{"formula": "orthorhombic Cu₆InBi", "sg": "Pmm2, orthorhombic", "case": "+2.4% biaxial strain in the (001) plane", "xc": "PET-OMat-S (machine-learned potential)", "average volume per atom [Å³/atom]": 16}
{"formula": "AlB2-type yttrium diboride", "xc": "DFT (PBE)", "average volume per atom [Å³/atom]": 12, "observed": "volume = 12.12 Å³/atom (diffraction)"}